DFT results

Crystal & Space group & Case & lab value & Functional & Remark & Result \\
\hline
Nb3Rh & Pm-3n & +2% biaxial strain in the (111) plane, other dimensions held & - & r2SCAN & - & average nearest-neighbor distance 2.681 Å; min. Rh–1NN distance 2.898 Å; largest Rh–ligand distance in the first coordination shell 2.934 Å \\
TaW₂B₆ & #166 & - & - & HSE06 & - & mean atomic volume 9 Å³/atom \\
NaAgGa₂Te₄ & #82 & - & - & HSE06 & - & formation energy per atom -0.5 eV/atom \\
Bi₃O₄I & #123 & - & - & LDA & - & conduction-band effective mass 0.20 m_e \\
ZnCrO₃ & #148 & - & - & r2SCAN & - & lowest optical phonon frequency at Γ (imaginary shown as negative) 121.2 cm⁻¹ \\
LaIr₃B₂ & #191 & - & - & PBEsol & - & formation energy per atom -0.7 eV/atom \\
LaZn₅P & #123 & - & - & PET-OMat-S (machine-learned potential) & without LO-TO splitting & highest-frequency Γ mode without LO–TO splitting 189 cm⁻¹ \\
2H-ScCuO2 & P63/mmc & at 2.5 GPa & ScCuO2 (P63/mmc) at ambient pressure: volume 12.78 Å³/atom (200 K, diffraction) & PBEsol & - & mean atomic volume 12 Å³/atom \\
TiAsPO₆F₂ & #156 & - & - & SevenNet-l3i5+D3(BJ) (machine-learned potential) & doubtful: the cell and its end members may not have kept one structure & mixing enthalpy with respect to P-3m1 TiP₂O₆F₂ and P-3m1 TiAs₂O₆F₂ 7.618 meV atom⁻¹ \\
Ta₄TiN₅ & #187 & - & - & OFR2 & - & formation energy per atom -1.4 eV/atom \\
PH2F3 & Cmcm & at 1.5 GPa & - & HSE06+D3 & - & lowest optical phonon frequency at Γ (imaginary shown as negative) -35.43 cm⁻¹ \\
BaLaNi2As2 & P-3m1 & - & - & PET-OMat-S (machine-learned potential) & - & mean atomic volume 23 Å³/atom \\
FrKI₂ & #166 & (0001) biaxial strain, ε = -1.5% & - & r2SCAN & - & unit-cell parameter a 5.188 Å; c-axis lattice parameter 26.88 Å; crystallographic density Dx 4.103 g cm⁻³; average nearest-neighbor distance 3.664 Å; min. K–1NN distance 3.581 Å; largest K–ligand distance in the first coordination shell 3.581 Å \\
AgGa & #187 & - & AgGa (Pm-3m): volume 15.94 Å³/atom (diffraction) & SevenNet-l3i5 (machine-learned potential) & - & mean atomic volume 18 Å³/atom \\
In₃Ga₂AsSb₄ & #160 & - & - & AM05 & doubtful: it includes the strain energy of another functional's geometry & formation energy per atom -0.1 eV/atom \\
BaHfAs₂O₈ & #12 & - & - & r2SCAN & - & ⟨d⟩ from the As site to its 4 NNs 1.684 Å \\